According to LDA, MgGeF6 (magnesium hexafluorogermanate) [No. 225] (remark: doubtful: it includes the strain energy of another functional's geometry) has a ΔH_f of -3.10 eV per atom.

At the mBJ level, the calcium lead titanium oxide CaPbTi2O6 [No. 38] shows a theoretical E_gap of 2.92 eV.

According to rVV10, Sn3PtS6Se2 [No. 156] (remark: without LO-TO splitting) has a highest-frequency Γ mode without LO–TO splitting of 326 cm^-1.

According to SCAN+rVV10, TiTeS [No. 8] (remark: doubtful: the cell and its end members may not have kept one structure) has an energy of mixing ΔE_mix (reference states: TiTe2 and TiS2, both in space group R3m) of -16.72 meV per atom.

According to PBEsol, Zr2ZnN [P63/mmc] has a ρ(300 K) of 41.0 μΩ·cm.

According to PBEsol, CdZrSeO6 [No. 149] has a shear modulus (VRH average) of 40.77 GPa, an E_VRH of 109.9 GPa, a C11 of 251.7 GPa, a C12 of 148.8 GPa and a C13 of 65.15 GPa.

At the LDA level, LaH2I [R-3m] shows a hole effective mass (harmonic mean over directions) of 1.055 mₑ.

At the r2SCAN+rVV10 level, Ba4Zr3PbO12 [Im-3m] shows a theoretical E_gap of 2.92 eV.

At the PET-OMat-S (machine-learned potential) level, the hafnium titanium nitride HfTi2N2 [No. 71] (at 5 GPa) shows a lowest zone-center optical phonon frequency (negative if imaginary) of 119.2 cm^-1.

According to PBEsol, intermetallic WMoNiAl [No. 216] has a C44 of 99.49 GPa, a VRH Poisson's ratio of 0.363, a longitudinal acoustic velocity (polycrystalline average) of 5.404 km s⁻¹, a polycrystalline transverse sound velocity of 2.503 km s⁻¹ and a Debye temperature derived from elastic moduli of 348.4 K.

At the PET-MAD-S 1.6 (machine-learned potential) level, ordered Ti2In0.5Al0.5C [No. 187] shows a lowest zone-center optical phonon frequency (negative if imaginary) of 87.05 cm^-1.

At the LDA level, the beryllium zinc telluride BeZnTe2 [No. 31] (remark: doubtful: it includes the strain energy of another functional's geometry) shows a relative energy vs. the P-4m2 polymorph of -4.58 meV per atom.

According to DD-r2SCANH, the magnesium zinc oxide Mg2ZnO3 [No. 9] (+2.4% biaxial strain in the (001) plane, other dimensions held) has a theoretical E_g (direct) of 5.483 eV.

According to HSE06, TiMoCN [R-3m] has an electronic DOS in a window of about ±0.2 eV centered on the Fermi energy of 0.381 states/eV per atom.

As measured, In0.25Ga0.75N (alloy, wurtzite, P63mc) has a band gap of 2.71 eV (film, spectroscopic ellipsometry). At the r2SCAN level, famatinite-type In0.25Ga0.75N shows a theoretical E_g (direct) of 1.375 eV.

At the SevenNet-l3i5 (machine-learned potential) level, BaO2 (barium dioxide) [No. 63] (-3.6% uniaxial strain along [010]) shows an E_strained − E_unstrained of 0.689 meV per atom and a uniaxial stress (+ tensile, − compressive) of -0.271 GPa.

At the PBEsol level, Zr3GaN [Cmcm] shows a ΔH_f of -1.17 eV per atom.

At the HSE12+SOC level, PdSi2 [Fm-3m] (on the lattice of NiSi2) (remark: without LO-TO splitting) shows a highest-frequency Γ mode without LO–TO splitting of 407 cm^-1.

At the HSE06 level, Ga2AlP2Bi [No. 119] (on the lattice of Ga2AlP2Sb) shows a theoretical E_gap of 0.69 eV.

According to LDA, the strontium palladium zinc nitride Sr2PdZnN [No. 123] has an electronic DOS in a window of about ±0.2 eV centered on the Fermi energy of 0.341 states/eV per atom.

As measured, ZnS0.2Se0.8 (P63mc) has a band gap of 2.84 eV (nanostructure, UV-vis absorption edge). According to HSE06, ordered ZnS0.2Se0.8 [No. 160] has a theoretical E_gap of 2.39 eV.

At the DD-r2SCANH level, Tl2SeSO5 [No. 1] shows a theoretical E_g (direct) of 5.911 eV.

At the PET-OMat-S (machine-learned potential) level, AgInC4N4 [P-43m] (remark: without LO-TO splitting) shows a highest-frequency Γ mode without LO–TO splitting of 2253 cm^-1.

According to r2SCAN+D3(BJ), KGaGeS4 [No. 82] has a theoretical E_gap of 3.36 eV.